Experimentally, GaP (F-43m) has a thermal conductivity of 110 W/(m K) (300 K). Experimentally, GaP (cubic, F-43m) has a thermal conductivity of 0.77 W/(cm K) (300 K). According to HSE06 hybrid DFT, gallium(III) phosphide (space group P4_2/mnm) has a lattice thermal conductivity along a at 300 K by the Boltzmann equation in HSE06 of 51.49 W/(m K), a lattice thermal conductivity along b at 300 K by the Boltzmann equation in HSE06 of 51.49 W/(m K), a lattice thermal conductivity along c at 300 K by the Boltzmann equation in HSE06 of 71.13 W/(m K), a free path beyond which half of the heat is carried at 300 K by the Boltzmann equation in HSE06 of 629.8 nm, a mean lattice thermal conductivity with one isotope of each element at 300 K by the Boltzmann equation in HSE06 of 60.69 W/(m K) and a share of the heat-carrying phonons' scattering that is by four-phonon collisions at 300 K by the Boltzmann equation in HSE06 of 12.6 %.
At the HSE06 hybrid DFT level, HgBe5I12 (space group P1) shows a lattice thermal conductivity along a at 300 K by the Boltzmann equation in HSE06 of 0.24 W/(m K), a lattice thermal conductivity along b at 300 K by the Boltzmann equation in HSE06 of 0.18 W/(m K), a lattice thermal conductivity along c at 300 K by the Boltzmann equation in HSE06 of 0.29 W/(m K), a free path beyond which half of the heat is carried at 300 K by the Boltzmann equation in HSE06 of 5.0 nm, a mean lattice thermal conductivity with one isotope of each element at 300 K by the Boltzmann equation in HSE06 of 0.22 W/(m K) and a share of the heat-carrying phonons' scattering that is by four-phonon collisions at 300 K by the Boltzmann equation in HSE06 of 36.0 %.
At the HSE06 hybrid DFT level, MgZnS2 (space group Pna2_1) shows a lattice thermal conductivity along a at 300 K by the Boltzmann equation in HSE06 of 12.34 W/(m K), a lattice thermal conductivity along b at 300 K by the Boltzmann equation in HSE06 of 12.86 W/(m K), a lattice thermal conductivity along c at 300 K by the Boltzmann equation in HSE06 of 13.43 W/(m K), a free path beyond which half of the heat is carried at 300 K by the Boltzmann equation in HSE06 of 170.6 nm, a mean lattice thermal conductivity with one isotope of each element at 300 K by the Boltzmann equation in HSE06 of 13.32 W/(m K) and a share of the heat-carrying phonons' scattering that is by four-phonon collisions at 300 K by the Boltzmann equation in HSE06 of 8.1 %.
According to HSE06 hybrid DFT, Sm2GeO5 (space group C2/c) has a lattice thermal conductivity along a at 300 K by the Boltzmann equation in HSE06 of 2.68 W/(m K), a lattice thermal conductivity along b at 300 K by the Boltzmann equation in HSE06 of 2.64 W/(m K), a lattice thermal conductivity along c at 300 K by the Boltzmann equation in HSE06 of 2.76 W/(m K), a free path beyond which half of the heat is carried at 300 K by the Boltzmann equation in HSE06 of 24.3 nm, a mean lattice thermal conductivity with one isotope of each element at 300 K by the Boltzmann equation in HSE06 of 2.66 W/(m K) and a share of the heat-carrying phonons' scattering that is by four-phonon collisions at 300 K by the Boltzmann equation in HSE06 of 8.4 %.
According to HSE06 hybrid DFT, Sn2GeSi (space group I-42d) has a lattice thermal conductivity along a at 300 K by the Boltzmann equation in HSE06 of 62.94 W/(m K), a lattice thermal conductivity along b at 300 K by the Boltzmann equation in HSE06 of 62.94 W/(m K), a lattice thermal conductivity along c at 300 K by the Boltzmann equation in HSE06 of 59.80 W/(m K), a free path beyond which half of the heat is carried at 300 K by the Boltzmann equation in HSE06 of 2159.4 nm, a mean lattice thermal conductivity with one isotope of each element at 300 K by the Boltzmann equation in HSE06 of 70.47 W/(m K) and a share of the heat-carrying phonons' scattering that is by four-phonon collisions at 300 K by the Boltzmann equation in HSE06 of 19.5 %.
According to HSE06 hybrid DFT, BaGd2O4 (space group Pnma) (remark: without scattering by spins) has a lattice thermal conductivity along a at 300 K by the Boltzmann equation in HSE06 of 2.96 W/(m K), a lattice thermal conductivity along b at 300 K by the Boltzmann equation in HSE06 of 6.48 W/(m K), a lattice thermal conductivity along c at 300 K by the Boltzmann equation in HSE06 of 2.56 W/(m K), a mean lattice thermal conductivity with one isotope of each element at 300 K by the Boltzmann equation in HSE06 of 4.03 W/(m K) and a lattice thermal conductivity in its best direction at 300 K by the Boltzmann equation in HSE06 of 6.48 W/(m K).
According to HSE06 hybrid DFT, GeSi2N4 (space group Cc) has a lattice thermal conductivity along a at 300 K by the Boltzmann equation in HSE06 of 78.14 W/(m K), a lattice thermal conductivity along b at 300 K by the Boltzmann equation in HSE06 of 74.48 W/(m K), a lattice thermal conductivity along c at 300 K by the Boltzmann equation in HSE06 of 94.71 W/(m K), a free path beyond which half of the heat is carried at 300 K by the Boltzmann equation in HSE06 of 643.4 nm, a mean lattice thermal conductivity with one isotope of each element at 300 K by the Boltzmann equation in HSE06 of 89.43 W/(m K) and a share of the heat-carrying phonons' scattering that is by four-phonon collisions at 300 K by the Boltzmann equation in HSE06 of 1.0 %.
According to HSE06 hybrid DFT, rhombohedral YOF (space group R-3m) has a lattice thermal conductivity along a at 300 K by the Boltzmann equation in HSE06 of 7.04 W/(m K), a lattice thermal conductivity along b at 300 K by the Boltzmann equation in HSE06 of 7.04 W/(m K), a lattice thermal conductivity along c at 300 K by the Boltzmann equation in HSE06 of 4.61 W/(m K), a free path beyond which half of the heat is carried at 300 K by the Boltzmann equation in HSE06 of 16.7 nm, a mean lattice thermal conductivity with one isotope of each element at 300 K by the Boltzmann equation in HSE06 of 6.23 W/(m K) and a share of the heat-carrying phonons' scattering that is by four-phonon collisions at 300 K by the Boltzmann equation in HSE06 of 7.0 %.
At the HSE06 hybrid DFT level, Ni5Al6O14 (space group P-1) (remark: without scattering by spins) shows a lattice thermal conductivity along a at 300 K by the Boltzmann equation in HSE06 of 13.05 W/(m K), a lattice thermal conductivity along b at 300 K by the Boltzmann equation in HSE06 of 13.34 W/(m K), a lattice thermal conductivity along c at 300 K by the Boltzmann equation in HSE06 of 10.76 W/(m K), a mean lattice thermal conductivity with one isotope of each element at 300 K by the Boltzmann equation in HSE06 of 12.48 W/(m K) and a lattice thermal conductivity in its best direction at 300 K by the Boltzmann equation in HSE06 of 13.44 W/(m K).
According to HSE06 hybrid DFT, MgRu2O6 (space group P42/mnm) (remark: without scattering by spins) has a lattice thermal conductivity along a at 300 K by the Boltzmann equation in HSE06 of 18.19 W/(m K), a lattice thermal conductivity along b at 300 K by the Boltzmann equation in HSE06 of 18.19 W/(m K), a lattice thermal conductivity along c at 300 K by the Boltzmann equation in HSE06 of 22.39 W/(m K), a mean lattice thermal conductivity with one isotope of each element at 300 K by the Boltzmann equation in HSE06 of 20.04 W/(m K) and a lattice thermal conductivity in its best direction at 300 K by the Boltzmann equation in HSE06 of 22.39 W/(m K).
According to HSE06 hybrid DFT, GdCuO2 (space group I4_1/amd) (remark: without scattering by spins) has a lattice thermal conductivity along a at 300 K by the Boltzmann equation in HSE06 of 7.91 W/(m K), a lattice thermal conductivity along b at 300 K by the Boltzmann equation in HSE06 of 7.91 W/(m K), a lattice thermal conductivity along c at 300 K by the Boltzmann equation in HSE06 of 4.52 W/(m K), a mean lattice thermal conductivity with one isotope of each element at 300 K by the Boltzmann equation in HSE06 of 6.84 W/(m K) and a lattice thermal conductivity in its best direction at 300 K by the Boltzmann equation in HSE06 of 7.91 W/(m K).
At the HSE06 hybrid DFT level, TaV2O6 (space group P1) (remark: without scattering by spins) shows a lattice thermal conductivity along a at 300 K by the Boltzmann equation in HSE06 of 10.91 W/(m K), a lattice thermal conductivity along b at 300 K by the Boltzmann equation in HSE06 of 9.15 W/(m K), a lattice thermal conductivity along c at 300 K by the Boltzmann equation in HSE06 of 11.02 W/(m K), a mean lattice thermal conductivity with one isotope of each element at 300 K by the Boltzmann equation in HSE06 of 10.21 W/(m K) and a lattice thermal conductivity in its best direction at 300 K by the Boltzmann equation in HSE06 of 11.37 W/(m K).
At the HSE06 hybrid DFT level, Hg2Ga4GeSiP8 (space group P2) shows a lattice thermal conductivity along a at 300 K by the Boltzmann equation in HSE06 of 9.59 W/(m K), a lattice thermal conductivity along b at 300 K by the Boltzmann equation in HSE06 of 6.83 W/(m K), a lattice thermal conductivity along c at 300 K by the Boltzmann equation in HSE06 of 9.09 W/(m K), a free path beyond which half of the heat is carried at 300 K by the Boltzmann equation in HSE06 of 212.2 nm, a mean lattice thermal conductivity with one isotope of each element at 300 K by the Boltzmann equation in HSE06 of 8.72 W/(m K) and a share of the heat-carrying phonons' scattering that is by four-phonon collisions at 300 K by the Boltzmann equation in HSE06 of 12.5 %.
In experiments on SiO2 (P42/mnm), the thermal conductivity is 80 W/(m K) (single crystal, 295 K, time-domain thermoreflectance). According to HSE06 hybrid DFT, stishovite (silicon dioxide) has a lattice thermal conductivity along a at 300 K by the Boltzmann equation in HSE06 of 67.80 W/(m K), a lattice thermal conductivity along b at 300 K by the Boltzmann equation in HSE06 of 67.80 W/(m K), a lattice thermal conductivity along c at 300 K by the Boltzmann equation in HSE06 of 125.69 W/(m K), a free path beyond which half of the heat is carried at 300 K by the Boltzmann equation in HSE06 of 50.8 nm, a mean lattice thermal conductivity with one isotope of each element at 300 K by the Boltzmann equation in HSE06 of 89.03 W/(m K) and a share of the heat-carrying phonons' scattering that is by four-phonon collisions at 300 K by the Boltzmann equation in HSE06 of 2.1 %.
According to HSE06 hybrid DFT, BaHfN2 (space group P4/nmm) has a lattice thermal conductivity along a at 300 K by the Boltzmann equation in HSE06 of 7.16 W/(m K), a lattice thermal conductivity along b at 300 K by the Boltzmann equation in HSE06 of 7.16 W/(m K), a lattice thermal conductivity along c at 300 K by the Boltzmann equation in HSE06 of 3.83 W/(m K), a free path beyond which half of the heat is carried at 300 K by the Boltzmann equation in HSE06 of 12.3 nm, a mean lattice thermal conductivity with one isotope of each element at 300 K by the Boltzmann equation in HSE06 of 6.07 W/(m K) and a share of the heat-carrying phonons' scattering that is by four-phonon collisions at 300 K by the Boltzmann equation in HSE06 of 12.5 %.
At the HSE06 hybrid DFT level, Na3In2Hf4N8F (space group R-3m) shows a lattice thermal conductivity along a at 300 K by the Boltzmann equation in HSE06 of 12.84 W/(m K), a lattice thermal conductivity along b at 300 K by the Boltzmann equation in HSE06 of 12.84 W/(m K), a lattice thermal conductivity along c at 300 K by the Boltzmann equation in HSE06 of 1.78 W/(m K), a free path beyond which half of the heat is carried at 300 K by the Boltzmann equation in HSE06 of 18.3 nm, a mean lattice thermal conductivity with one isotope of each element at 300 K by the Boltzmann equation in HSE06 of 9.20 W/(m K) and a share of the heat-carrying phonons' scattering that is by four-phonon collisions at 300 K by the Boltzmann equation in HSE06 of 11.5 %.
According to HSE06 hybrid DFT, CuAlSi2As4 (space group Pc) has a lattice thermal conductivity along a at 300 K by the Boltzmann equation in HSE06 of 22.36 W/(m K), a lattice thermal conductivity along b at 300 K by the Boltzmann equation in HSE06 of 20.97 W/(m K), a lattice thermal conductivity along c at 300 K by the Boltzmann equation in HSE06 of 20.47 W/(m K), a free path beyond which half of the heat is carried at 300 K by the Boltzmann equation in HSE06 of 385.7 nm, a mean lattice thermal conductivity with one isotope of each element at 300 K by the Boltzmann equation in HSE06 of 21.44 W/(m K) and a share of the heat-carrying phonons' scattering that is by four-phonon collisions at 300 K by the Boltzmann equation in HSE06 of 11.1 %.
According to HSE06 hybrid DFT, VO (space group Cmcm) (remark: without scattering by spins) has a lattice thermal conductivity along a at 300 K by the Boltzmann equation in HSE06 of 38.75 W/(m K), a lattice thermal conductivity along b at 300 K by the Boltzmann equation in HSE06 of 31.50 W/(m K), a lattice thermal conductivity along c at 300 K by the Boltzmann equation in HSE06 of 30.57 W/(m K), a mean lattice thermal conductivity with one isotope of each element at 300 K by the Boltzmann equation in HSE06 of 33.63 W/(m K) and a lattice thermal conductivity in its best direction at 300 K by the Boltzmann equation in HSE06 of 38.75 W/(m K).
According to HSE06 hybrid DFT, CuBe2BS4 (space group P-42m) has a lattice thermal conductivity along a at 300 K by the Boltzmann equation in HSE06 of 20.76 W/(m K), a lattice thermal conductivity along b at 300 K by the Boltzmann equation in HSE06 of 20.76 W/(m K), a lattice thermal conductivity along c at 300 K by the Boltzmann equation in HSE06 of 21.14 W/(m K), a free path beyond which half of the heat is carried at 300 K by the Boltzmann equation in HSE06 of 147.1 nm, a mean lattice thermal conductivity with one isotope of each element at 300 K by the Boltzmann equation in HSE06 of 21.59 W/(m K) and a share of the heat-carrying phonons' scattering that is by four-phonon collisions at 300 K by the Boltzmann equation in HSE06 of 6.0 %.
At the HSE06 hybrid DFT level, Cu2CdSiTeSe3 (space group Cm) shows a lattice thermal conductivity along a at 300 K by the Boltzmann equation in HSE06 of 3.24 W/(m K), a lattice thermal conductivity along b at 300 K by the Boltzmann equation in HSE06 of 3.23 W/(m K), a lattice thermal conductivity along c at 300 K by the Boltzmann equation in HSE06 of 2.90 W/(m K), a free path beyond which half of the heat is carried at 300 K by the Boltzmann equation in HSE06 of 131.0 nm, a mean lattice thermal conductivity with one isotope of each element at 300 K by the Boltzmann equation in HSE06 of 3.16 W/(m K) and a share of the heat-carrying phonons' scattering that is by four-phonon collisions at 300 K by the Boltzmann equation in HSE06 of 14.6 %.
At the HSE06 hybrid DFT level, BeCo2O4 (space group P63mc) shows a lattice thermal conductivity along a at 300 K by the Boltzmann equation in HSE06 of 57.57 W/(m K), a lattice thermal conductivity along b at 300 K by the Boltzmann equation in HSE06 of 57.57 W/(m K), a lattice thermal conductivity along c at 300 K by the Boltzmann equation in HSE06 of 58.27 W/(m K), a free path beyond which half of the heat is carried at 300 K by the Boltzmann equation in HSE06 of 133.3 nm, a mean lattice thermal conductivity with one isotope of each element at 300 K by the Boltzmann equation in HSE06 of 58.20 W/(m K) and a share of the heat-carrying phonons' scattering that is by four-phonon collisions at 300 K by the Boltzmann equation in HSE06 of 1.2 %.
According to HSE06 hybrid DFT, Cs4BaSr3As4O12 (space group P3) has a lattice thermal conductivity along a at 300 K by the Boltzmann equation in HSE06 of 1.04 W/(m K), a lattice thermal conductivity along b at 300 K by the Boltzmann equation in HSE06 of 1.04 W/(m K), a lattice thermal conductivity along c at 300 K by the Boltzmann equation in HSE06 of 0.43 W/(m K), a free path beyond which half of the heat is carried at 300 K by the Boltzmann equation in HSE06 of 19.8 nm, a mean lattice thermal conductivity with one isotope of each element at 300 K by the Boltzmann equation in HSE06 of 0.84 W/(m K) and a share of the heat-carrying phonons' scattering that is by four-phonon collisions at 300 K by the Boltzmann equation in HSE06 of 12.6 %.
According to HSE06 hybrid DFT, Be2AlPN4 (space group Pc) has a lattice thermal conductivity along a at 300 K by the Boltzmann equation in HSE06 of 86.62 W/(m K), a lattice thermal conductivity along b at 300 K by the Boltzmann equation in HSE06 of 84.79 W/(m K), a lattice thermal conductivity along c at 300 K by the Boltzmann equation in HSE06 of 95.00 W/(m K), a free path beyond which half of the heat is carried at 300 K by the Boltzmann equation in HSE06 of 183.8 nm, a mean lattice thermal conductivity with one isotope of each element at 300 K by the Boltzmann equation in HSE06 of 88.88 W/(m K) and a share of the heat-carrying phonons' scattering that is by four-phonon collisions at 300 K by the Boltzmann equation in HSE06 of 1.4 %.
According to HSE06 hybrid DFT, Gd2WO6 (space group P212121) (remark: without scattering by spins) has a lattice thermal conductivity along a at 300 K by the Boltzmann equation in HSE06 of 2.95 W/(m K), a lattice thermal conductivity along b at 300 K by the Boltzmann equation in HSE06 of 3.01 W/(m K), a lattice thermal conductivity along c at 300 K by the Boltzmann equation in HSE06 of 3.01 W/(m K), a mean lattice thermal conductivity with one isotope of each element at 300 K by the Boltzmann equation in HSE06 of 3.00 W/(m K) and a lattice thermal conductivity in its best direction at 300 K by the Boltzmann equation in HSE06 of 3.01 W/(m K).
At the HSE06 hybrid DFT level, Pt2SnO6 (space group P2_1/c) shows a lattice thermal conductivity along a at 300 K by the Boltzmann equation in HSE06 of 16.52 W/(m K), a lattice thermal conductivity along b at 300 K by the Boltzmann equation in HSE06 of 12.05 W/(m K), a lattice thermal conductivity along c at 300 K by the Boltzmann equation in HSE06 of 16.01 W/(m K), a free path beyond which half of the heat is carried at 300 K by the Boltzmann equation in HSE06 of 66.3 nm, a mean lattice thermal conductivity with one isotope of each element at 300 K by the Boltzmann equation in HSE06 of 15.02 W/(m K) and a share of the heat-carrying phonons' scattering that is by four-phonon collisions at 300 K by the Boltzmann equation in HSE06 of 10.7 %.
In the lab, CaSnO3 (Pnma) shows a thermal conductivity of 0.0302 W/(cm K) (317.9 K, specimen density 5.08 g/cm3, 0.57% water absorption, second run) and a thermal conductivity of 0.0327 W/(cm K) (ceramic, 318.7 K, sample density 5.08 g/cm3, water absorption 0.57%, longitudinal heat flow). According to HSE06 hybrid DFT, orthorhombic calcium tin oxide has a lattice thermal conductivity along a at 300 K by the Boltzmann equation in HSE06 of 6.27 W/(m K), a lattice thermal conductivity along b at 300 K by the Boltzmann equation in HSE06 of 6.93 W/(m K), a lattice thermal conductivity along c at 300 K by the Boltzmann equation in HSE06 of 6.80 W/(m K), a free path beyond which half of the heat is carried at 300 K by the Boltzmann equation in HSE06 of 37.6 nm, a mean lattice thermal conductivity with one isotope of each element at 300 K by the Boltzmann equation in HSE06 of 6.73 W/(m K) and a share of the heat-carrying phonons' scattering that is by four-phonon collisions at 300 K by the Boltzmann equation in HSE06 of 13.1 %.
According to HSE06 hybrid DFT, HfSnO4 (space group P2/c) has a lattice thermal conductivity along a at 300 K by the Boltzmann equation in HSE06 of 17.19 W/(m K), a lattice thermal conductivity along b at 300 K by the Boltzmann equation in HSE06 of 12.93 W/(m K), a lattice thermal conductivity along c at 300 K by the Boltzmann equation in HSE06 of 18.96 W/(m K), a free path beyond which half of the heat is carried at 300 K by the Boltzmann equation in HSE06 of 78.9 nm, a mean lattice thermal conductivity with one isotope of each element at 300 K by the Boltzmann equation in HSE06 of 16.55 W/(m K) and a share of the heat-carrying phonons' scattering that is by four-phonon collisions at 300 K by the Boltzmann equation in HSE06 of 2.7 %.
According to HSE06 hybrid DFT, Ba3Al6Si2O16 (space group P1) has a lattice thermal conductivity along a at 300 K by the Boltzmann equation in HSE06 of 2.06 W/(m K), a lattice thermal conductivity along b at 300 K by the Boltzmann equation in HSE06 of 1.67 W/(m K), a lattice thermal conductivity along c at 300 K by the Boltzmann equation in HSE06 of 1.47 W/(m K), a free path beyond which half of the heat is carried at 300 K by the Boltzmann equation in HSE06 of 6.5 nm, a mean lattice thermal conductivity with one isotope of each element at 300 K by the Boltzmann equation in HSE06 of 1.74 W/(m K) and a share of the heat-carrying phonons' scattering that is by four-phonon collisions at 300 K by the Boltzmann equation in HSE06 of 10.5 %.
At the HSE06 hybrid DFT level, LaY7O12 (space group C2/c) shows a lattice thermal conductivity along a at 300 K by the Boltzmann equation in HSE06 of 7.90 W/(m K), a lattice thermal conductivity along b at 300 K by the Boltzmann equation in HSE06 of 7.84 W/(m K), a lattice thermal conductivity along c at 300 K by the Boltzmann equation in HSE06 of 7.87 W/(m K), a free path beyond which half of the heat is carried at 300 K by the Boltzmann equation in HSE06 of 98.5 nm, a mean lattice thermal conductivity with one isotope of each element at 300 K by the Boltzmann equation in HSE06 of 7.87 W/(m K) and a share of the heat-carrying phonons' scattering that is by four-phonon collisions at 300 K by the Boltzmann equation in HSE06 of 2.0 %.
Experimentally, FeO (Fm-3m) has a thermal conductivity of 2.3 W/(m K) (polycrystal, 298 K, laser flash). According to HSE06 hybrid DFT, ferrous oxide (space group C2/c) (remark: without scattering by spins) has a lattice thermal conductivity along a at 300 K by the Boltzmann equation in HSE06 of 8.09 W/(m K), a lattice thermal conductivity along b at 300 K by the Boltzmann equation in HSE06 of 8.96 W/(m K), a lattice thermal conductivity along c at 300 K by the Boltzmann equation in HSE06 of 6.37 W/(m K), a mean lattice thermal conductivity with one isotope of each element at 300 K by the Boltzmann equation in HSE06 of 8.17 W/(m K) and a lattice thermal conductivity in its best direction at 300 K by the Boltzmann equation in HSE06 of 9.40 W/(m K).
According to HSE06 hybrid DFT, strontium scandate (space group Cmcm) has a lattice thermal conductivity along a at 300 K by the Boltzmann equation in HSE06 of 10.72 W/(m K), a lattice thermal conductivity along b at 300 K by the Boltzmann equation in HSE06 of 6.65 W/(m K), a lattice thermal conductivity along c at 300 K by the Boltzmann equation in HSE06 of 7.50 W/(m K), a free path beyond which half of the heat is carried at 300 K by the Boltzmann equation in HSE06 of 29.0 nm, a mean lattice thermal conductivity with one isotope of each element at 300 K by the Boltzmann equation in HSE06 of 8.31 W/(m K) and a share of the heat-carrying phonons' scattering that is by four-phonon collisions at 300 K by the Boltzmann equation in HSE06 of 6.6 %.
According to HSE06 hybrid DFT, BaLaY3Si3O13 (space group P21) has a lattice thermal conductivity along a at 300 K by the Boltzmann equation in HSE06 of 1.45 W/(m K), a lattice thermal conductivity along b at 300 K by the Boltzmann equation in HSE06 of 1.40 W/(m K), a lattice thermal conductivity along c at 300 K by the Boltzmann equation in HSE06 of 1.30 W/(m K), a free path beyond which half of the heat is carried at 300 K by the Boltzmann equation in HSE06 of 10.3 nm, a mean lattice thermal conductivity with one isotope of each element at 300 K by the Boltzmann equation in HSE06 of 1.38 W/(m K) and a share of the heat-carrying phonons' scattering that is by four-phonon collisions at 300 K by the Boltzmann equation in HSE06 of 12.4 %.